Computed values

## Sr10O(PO4)6 (P3)
a hybrid's calculation of manganese's light (HSE06 ΔSCF on r2SCAN+U's structure, scaled to measurement) results
Mn²⁺ emission energy: 2.288 eV

## Ca2Ag3Zn (Cm)
r²SCAN results
ΔH$_{f}$: -0.29 eV per atom

## Ag$_{8}$PdGa$_{7}$O$_{16}$ (No. 12)
r²SCAN results
volume: 12.2 Å^3/atom

## Zn$_{3}$MoN$_{4}$ (No. 25)
HSE06 results
volume: 12.6 Å^3/atom
experiment: Zn3MoN4 (Pmn21): volume 12.33 Å³/atom (295 K, diffraction)

## Mn$_{3}$Al$_{2}$B$_{2}$ (No. 65), (061) face
the study of adsorption in BEEF-vdW (on RPBE's structures) results
Bayesian error estimate σ for the adsorption energy of oxygen (BEEF-vdW): 0.29 eV
BEEF-vdW uncertainty in the adsorption energy of OOH: 0.31 eV
BEEF-vdW ensemble spread of the difference between the O* and OOH* binding energies: 0.34 eV

## NaFeTi$_{3}$O$_{8}$ (No. 8)
r2SCAN+U results
highest magnetic moment on any atom: 3.88 μ_B
magnetization: 0.00 T
ferromagnetic stabilization energy relative to the lowest competing magnetic order: -94 meV per magnetic atom

## TaW (Cmmm)
r²SCAN results
incompressibility: 256 GPa

## Ag$_{16}$Cu$_{8}$AuP$_{7}$Se$_{32}$ (No. 1), (010) face
r²SCAN results
remark: may be polar
surface energy per unit area: 0.27 J/m^2